Computed values

- WMo3S6Se2 (space group Pm), +1% uniaxial strain along [010]: GFN1-xTB (tight binding) (remark: doubtful: it relaxed to a cell whose proportions differ from the given one's by over 8%) calculated smallest direct gap 1.267 eV
- LuGaAl2O6 (space group R3), +2.4% biaxial strain in the (10-10) plane, other dimensions held: HSE06@PBE calculated smallest direct gap 5.113 eV
- rock salt SnTe, on the lattice of PbTe: HSE06 calculated smallest direct gap 0.335 eV [lab value: unstrained SnTe (rock salt, Fm-3m): band gap = 0.18 eV]
- B1 InN, on the lattice of ScN: revPBE calculated smallest direct gap 1.662 eV [lab value: unstrained InN (P63mc): band gap = 0.7 eV (photoluminescence)]
- In3P2As (space group P3m1), +1.5% biaxial strain in the (0001) plane, other dimensions held: HSE06@PBE calculated smallest direct gap 0.882 eV
- Sr2TiSnO6 (space group Fm-3m), +1% uniaxial strain along [110]: PBEsol calculated smallest direct gap 3.149 eV
- NaAgLi2H8N4 (space group C2): PBE+D3(BJ) calculated smallest direct gap 2.877 eV
- ZrO2 (space group P4_2/nmc): LDA calculated smallest direct gap 4.098 eV [lab value: ZrO2 (tetragonal, P42/nmc): smallest direct gap = 5.87 eV (film, nanostructure, 5 nm layers in Al2O3 nanolaminate, Al2O3 absorption subtracted, optical transmission and reflection)]
- CdSnS2 (space group R3m), +1.5% uniaxial strain along [1-100]: PBE0@PBE calculated smallest direct gap 1.121 eV
- SnSiO3, 2D slab: HSE06@PBE calculated smallest direct gap 4.904 eV
- Bi2Sb2S3Te3 (space group Cm), +2% biaxial strain in the (010) plane, other dimensions held: PBE+D3(BJ) calculated smallest direct gap 0.617 eV
- alpha-GaN, +1% uniaxial strain along [1-100]: HSE06@PBE calculated smallest direct gap 2.863 eV [lab value: unstrained GaN (P63mc): band gap = 3.3 eV (298 K)]